[SevenNet-l3i5 (machine-learned potential)] In2Au3PdCa2 in #156, at 2 GPa: V/N = 22 Å³/atom
[PBEsol] Al3Co2W in #123: V/N = 13 Å³/atom
[r2SCAN] Pd7Mo in #139, under biaxial strain of -2.25% in the (100) plane: V/N = 15 Å³/atom
[r2SCAN] GaInBaO4 in #74: V/N = 15 Å³/atom
[PBEsol] NbIr2Co in P4/mmm: V/N = 14 Å³/atom
[OFR2] AuV in #123, +3% strain applied along the [001] axis: V/N = 15 Å³/atom
[SCAN+rVV10] AlGaN2 in #164: V/N = 10 Å³/atom
[HSE06] W9V2Nb in #71: V/N = 15 Å³/atom
[r2SCAN] Sc5RbTe4Se4 in #8, under biaxial strain of +2.4% in the (001) plane: V/N = 30 Å³/atom
[PBEsol] Al2Ga5P4Sb3 in #160, under biaxial strain of +1.2% in the (10-10) plane: V/N = 24 Å³/atom
[HSE06] Bi2Al6Ti15As in #69: V/N = 17 Å³/atom
[WC] Sr2BiSbO4BrCl in Pm, at 2 GPa: V/N = 21 Å³/atom
[r2SCAN] Ti3HfC4 in Cmmm: V/N = 11 Å³/atom
[GFN1-xTB (tight binding)] ZnAg2Br2I2 in #1: V/N = 34 Å³/atom
[r2SCAN] Nb2Y5O12 in #12: V/N = 13 Å³/atom
[rVV10] C6H8N8O8 in #12, at 4.5 GPa: V/N = 8 Å³/atom; vs observed: C6H8N8O8 (C2/m) at ambient pressure: volume 9.69 Å³/atom (294 K, diffraction)
[PBEsol] Ga3AlO6 in #146, under biaxial strain of +3% in the (0001) plane: V/N = 10 Å³/atom
[SevenNet-0 (machine-learned potential)] Sc2Sr2O5 in #123, -1% strain applied along the [100] axis: V/N = 15 Å³/atom
[r2SCAN] RhNi5MnTa in #47, +0.8% strain applied along the [010] axis: V/N = 12 Å³/atom
[SevenNet-l3i5 (machine-learned potential)] Cd2Ge2PBi2As in P1, P1 order with 50% unlike pairs: V/N = 30 Å³/atom
[PBEsol] AgPAsN in #5: V/N = 16 Å³/atom
[r2SCAN] HgAgPS4 in #82: V/N = 25 Å³/atom
[PBEsol] cubic antiperovskite Ca3GeO in #221, at 1 GPa: V/N = 20 Å³/atom; vs observed: Ca3GeO (Pm-3m) at ambient pressure: volume 21.14 Å³/atom (diffraction)
[HSE06+D3] C10H8N2S2 in #14, at 1.5 GPa: V/N = 10 Å³/atom; vs observed: C10H8N2S2 (P21/c) at ambient pressure: volume 10.94 Å³/atom (153 K, diffraction)
[SevenNet-l3i5 (machine-learned potential)] ScAl6BN8 in P3m1: V/N = 11 Å³/atom
[r2SCAN+D3(BJ)] C6H12Se2 in #2: V/N = 10 Å³/atom
[HSE06+D3] SiH4 in #217 (remark: doubtful: two programs disagree under rVV10): V/N = 14 Å³/atom
[r2SCAN] CrNbSi3C5 in #156: V/N = 11 Å³/atom
[optB88-vdW] Ti6PtIn in Pm-3: V/N = 17 Å³/atom
[r2SCAN] CdZnSr4O6 in #12, at 4 GPa: V/N = 15 Å³/atom
[r2SCAN] SnMg4Se2Te3 in #160: V/N = 25 Å³/atom
[r2SCAN] Zr4NiGaN2 in P-6m2: V/N = 15 Å³/atom